At the PBE+D3(BJ) level, a sheet of 4H-NbSe2 (number of layers: 3) shows a cleavage energy of 0.64 J/m2.
In the lab, bulk Hf3S5Se (alloy, P-3m1) shows a band gap of 1.73 eV (300 K, optical absorption edge). At the optB88-vdW level, a sheet of Hf3S5Se (Cm) (2 layers) shows a calculated smallest direct gap of 1.146 eV.
At the DFT-r2SCAN level, SnZnO3 (#155) shows a lattice constant a of 5.270 Å and a lattice constant c of 14.26 Å.
According to DFT (LDA), a (001) film of MnTe2 (about 8 Å thick) has a work function of 5.17 eV.
According to PBE+D3(BJ), P(S) (next to 3 Cd and 1 Mg) in CdMgS2 (#156) (substituted fraction x = 1/18) has a net spin moment of the cell of 0.998 μB and a largest spin moment on one atom of 0.220 μB.
According to DFT-PBE, hexagonal close-packed Ir(0001) (d_slab = 11.1 Å) has a mean distance to the nearest neighbour of 2.698 Å, a distance between the film's outermost nuclei of 8.771 Å and a shortest distance between two atoms of 2.693 Å.
At the r2SCAN+D3(BJ) level, a sheet of Sb4Se3Te3 (#8) (number of layers: 3) shows a cleavage energy of 0.31 J/m2.
At the rSCAN level, a sheet of Ge2PBr (#31) (1 monolayer) (remark: doubtful: it includes the strain energy of another functional's geometry) shows a formation energy of -0.20 eV/atom.
At the PBE+D3(BJ) level, a sheet of NbSe2Br2 (#2) (number of layers: 2) shows a calculated band gap of 0.95 eV.
According to DFT (LDA), ReSSe (#164) has a density of states within about 0.2 eV of the Fermi level of 0.562 states/eV per atom.
At the DFT-PBE level, the (010) surface plane of petříčekite (CuSe2) (d_slab = 9.3 Å) shows a work function of 5.13 eV.
At the MACE-MPA-0 (machine-learned potential) level, the (110) surface of TiCoCu2 (Pmmm) (6.5 Å film) shows a surface energy of 1.44 J/m2.
At the optB86b-vdW level, a sheet of HfSnSe4 (C2/m) (1 layer) shows a density of states within about 0.2 eV of the Fermi level of 0.198 states/eV per atom.
At the DFT-r2SCAN level, Ti(Si)^{×} in Ti2SiGe (#47) (-1.2% biaxial epitaxial strain on (100) (ordered-phase indexing), 32-atom simulation cell, elemental phases as reference) (remark: doubtful: it includes the strain energy of another functional's geometry) shows a formation energy of 0.51 eV.
According to DFT-PBEsol, the (110) surface of TiAu2 (I4/mmm) (12.1 Å film) has a magnetic moment of 0.00 μB/atom.
According to optB88-vdW, the (100) surface of CaPd2Ge2 (I4/mmm) (4.4 Å film) has a work function of 4.28 eV.
At the DFT-r2SCAN level, ZrHf3Sr4O12 (#83) (remark: doubtful: it includes the strain energy of another functional's geometry) shows an energy of mixing from SrHfO3 and SrZrO3 in the I4/mcm structure of 0.345 meV/atom.
When SnMg2 (Fm-3m) is measured, the volume is 25.73 Å³/atom (diffraction). According to DFT-PBEsol, antifluorite SnMg2 has a volume of 25.5 Å³/atom.
According to DFT-PBE, CoMnS2(11-20) (#166) (d_slab = 5.3 Å) has a mean distance to the nearest neighbour of 2.277 Å, a distance between the film's outermost nuclei of 3.259 Å and a shortest distance between two atoms of 2.177 Å.
According to DFT-PBEsol, P(Al)^{×} in AlGaP2 (#160) (cell size N_atoms = 28) has a mean outward shift of the defect site's first shell of neighbours of 0.031 Å and a largest shift of a host atom of 0.073 Å.
At the DFT-r2SCAN level, CoRuSi2(100) (#4) (d_slab = 4.6 Å) (remark: doubtful: it includes the strain energy of another functional's geometry) shows a surface energy of 2.67 J/m2.
According to DFT-r2SCAN, B1 YSe has a highest zone-centre vibration of the computed cell of 207.5 cm⁻¹.
At the MACE-MPA-0 (machine-learned potential) level, O(N) (site 1 of 2) in beta-Si3N4 (substituted fraction x = 1/16) shows a substitution energy of -1.96 eV.
At the DFT-PBE level, Cd(Al) (site 3 of 3) in Al3Zr (#12) (substituted fraction x = 1/24) shows a substitution energy of 0.83 eV.
At the DFT-PBEsol level, Cd2AsI(11-20) (#160) (d_slab = 9.0 Å) shows an ionization potential of 5.19 eV.
According to revTPSS, TaZrBa2O6 (#225) has a calculated band gap of 0.00 eV.
According to PBE+D3(BJ), a sheet of BiScSb2Te6 (#6) (number of layers: 2) (remark: doubtful) has an electron affinity of 4.95 eV.
At the PBE+D3(BJ) level, a sheet of InS (#12) (1 monolayer) shows a cleavage energy of 0.50 J/m2.
According to DFT-PBEsol, V(La)^{×} in Pb2La3Ca3 (#166) (32-atom host supercell, chemical potentials taken from the elemental phases) has a formation energy of 1.26 eV.
When TaLiO3 (R3c) is measured, the band gap is 4.7 eV. At the DFT-PBE level, ferroelectric TaLiO3 shows a calculated band gap of 3.66 eV.
At the DFT-PBEsol level, the (110) surface of NbP (I41md) (5.9 Å film) shows a surface energy of 2.49 J/m2.
At the DFT-PBE level, Ta2NbC3 (P-3m1) shows a density of states within about 0.4 eV of the Fermi level of 0.327 states/eV per atom.